CdHg2Mg2Te5 in R3m | r²SCAN | mean atomic volume 35 A^3/atom
Sr3CaS3O in P4/mmm | rSCAN | mean atomic volume 24 A^3/atom
AlGaSi2O6 in P31m | GGA-PBEsol | mean atomic volume 11 A^3/atom
ferrous telluride in Fm-3m | r²SCAN (remark: not the ground state) | mean atomic volume 22 A^3/atom [measured: FeTe (P63/mmc): volume 17.67 Å³/atom (diffraction)]
HfIr3 in Pm-3m | PET-MAD-S 1.6 (machine-learned potential) | mean atomic volume 15 A^3/atom [measured: volume 15.23 Å³/atom (diffraction)]
BeCdHgTe3 in Cm | GGA-PBEsol | mean atomic volume 30 A^3/atom
Pb2HfZrO6 in P1, at p = 6 GPa | rev-vdW-DF2 | mean atomic volume 14 A^3/atom
WCu2Ag in P4/mmm | AM05 | mean atomic volume 14 A^3/atom
Ag in Fm-3m, +0.75% biaxial strain in the (110) plane | PET-OMAD-S (machine-learned potential) | mean atomic volume 17 A^3/atom [measured: unstrained Ag (Fm-3m): volume 16.87 Å³/atom (diffraction)]
θ-aluminum(III) oxide, at p = 3 GPa | PET-OMAD-S (machine-learned potential) | mean atomic volume 9 A^3/atom [measured: Al2O3 (C2/m) at ambient pressure: volume 9.37 Å³/atom (diffraction)]
Sc3In2GaN6 in P3m1 | optPBE-vdW | mean atomic volume 15 A^3/atom
MoTiSiGe3 in C2, -2.25% (010) biaxial strain | r2SCAN+SOC | mean atomic volume 15 A^3/atom
Na4AgF4Br in Cm | LDA | mean atomic volume 15 A^3/atom
Ba3W2O9 in R-3m | SOGGA | mean atomic volume 14 A^3/atom [measured: Ba3W2O9 (R-3c): volume 14.80 Å³/atom (diffraction)]
MgZnO2 in P4/mmm, uniaxially strained by +1.5% along [110] | PET-MAD-S 1.6 (machine-learned potential) | mean atomic volume 10 A^3/atom
FeAuF6 in R-3 | HSE | mean atomic volume 15 A^3/atom
Rb2PtSe2 in Immm | HSE | mean atomic volume 30 A^3/atom
Y3Si2 in P4/mbm | r²SCAN | mean atomic volume 24 A^3/atom
Ag3InSb2 in I4/mmm | TM | mean atomic volume 23 A^3/atom
ScRuCoP2 in I-4m2 | GGA-PBEsol | mean atomic volume 13 A^3/atom
MgHg3ZnTe5 in R3m, -1.2% uniaxial strain along [11-20] | MACE-MPA-0 (machine-learned potential) | mean atomic volume 35 A^3/atom
Cs2Cd2SSe2 in C2/m, -1% (100) biaxial strain | HSE | mean atomic volume 34 A^3/atom
C11b Cr2Al in I4/mmm | HSE12 | mean atomic volume 12 A^3/atom
H2P2ZrO6 in P-3 | r2SCAN+D3(BJ) | mean atomic volume 12 A^3/atom [measured: H2P2ZrO6 (P-3m1): volume 12.89 Å³/atom (diffraction)]